Simulation summary

formula	space group	case	theory	formation enthalpy [eV per atom]	observed
trigonal Sc₅Zr₁₁HgB₃₀Bi	P3m1	-	r²SCAN	-0.96	-
KTaAs2	I-4m2	no spin	r²SCAN+rVV10	-0.32	-
tetragonal Mn₃Ge	P4₂/n	-	r²SCAN	-0.12	-
Ta2GaAl	P4mm	-	r²SCAN	-0.04	-
CsTl3Zn2B4O10	P-1	-	r²SCAN	-1.97	-
orthorhombic Zr₃Ni₂CuSn₃	Imm2	-	r²SCAN+rVV10	-0.64	-
Y3As2Se	Immm	-	r²SCAN	-1.95	-
La2O3	C2/m	-	r²SCAN	-3.59	La2O3 (A-type, P-3m1): formation enthalpy = -1793.7 kJ/mol (298 K)
monoclinic Mo₂S₃	P2₁/m	-	r²SCAN	-0.82	formation enthalpy = -407.1 kJ/mol
tetragonal BaCa₄Pt₂In	I4/mcm	-	r²SCAN	-0.71	-
Fe6SnSe14	P-1	no spin	r²SCAN+rVV10	-0.30	-
tetragonal SrCaSi₂P₄	I4̄	-	HSEsol	-0.77	-
monoclinic Sr₆Bi₂Se₃	C2/m	-	r²SCAN	-1.68	-
trigonal NaAgSc₂O₄	P3̄m1	-	r²SCAN+rVV10	-2.86	-
monoclinic Li₂BeGaAlS₅	C2	-	r²SCAN+rVV10	-1.28	-
rhombohedral NaAlTe₂	R3	-	r²SCAN+rVV10	-0.72	-
cubic Ti₇Pt₈ZnSi₈	F4̄3m	-	r²SCAN	-0.94	-
hexagonal Y₅Sn₃	P6₃/mcm	-	r²SCAN	-0.87	formation enthalpy = -0.7545 eV/atom (calorimetry)
trigonal ScNbFeAl₃	P3̄m1	-	r²SCAN	-0.41	-
triclinic Ga₅V₅O₂₀·H₂O	P1	-	r²SCAN	-2.17	-
SrCaTeSe	Pmmn	-	r²SCAN+rVV10	-2.15	-
monoclinic Pd₅Pb	C2/m	-	r²SCAN	-0.17	-
hexagonal RaSnO₃	P6₃/mmc	-	r²SCAN	-2.37	-
orthorhombic YScO₃	Pnma	-	r²SCAN	-3.86	-